Formula	Symmetry	Case	expt.	Functional	Remark	Result
Ti3AuO	Pm-3m	-	-	PBEsol	-	E$_{f}$ -1.40 eV per atom
forsterite (Mg$_{2}$SiO$_{4}$)	Pnma, No. 62	(010)-oriented surface	-	r²SCAN	-	surface energy per unit area 1.20 J/m2
Cd1 Mg2 Y3	P$\bar{3}$m1, No. 164	-	-	r²SCAN	-	magnetic moment 0.00 Bohr magnetons per atom
CuC$_{4}$NH$_{3}$I	P$\bar{1}$, No. 2	-	band gap 2.28 eV (powder, diffuse reflectance)	HSE06	-	calculated band gap 1.92 eV
SrRu3O9	P21/m	(021) surface	-	r²SCAN	-	surface energy per unit area 0.71 J/m2
Lu5Pd2Bi	I4/mcm	-	-	r²SCAN+rVV10	-	atomic volume 23.9 Å³/atom
Al8SbP7	F-43m	-	-	r²SCAN	-	E$_{f}$ -0.64 eV per atom
Ga2 Ge1 Te1(110) surface	I$\bar{4}$2d, No. 122	-	-	RPBE	on (110), C next to Ga, O to Ga and Ge	DFT-RPBE CO$_{2}$ dissociation barrier starting from the gas-phase molecule 1.862 eV; final-state energy E$_{FS}$ for CO$_{2}$ dissociation (adjacent fragments, RPBE) 1.23 eV; RPBE transition-state energy for CO$_{2}$ dissociation 1.86 eV